{"formula": "MnSb2O6", "sg": "#150", "xc": "r2SCAN+U", "magnetisation [T]": 0.18, "expt.": "saturation moment per atom = 0.5444 μB (trigonal chiral layered, powder, in a saturating field, 2.4 K, pulsed-field magnetisation)"}
{"formula": "C6H12CaMnO12", "sg": "#15", "xc": "r2SCAN+U+rVV10", "magnetisation [T]": 0.20}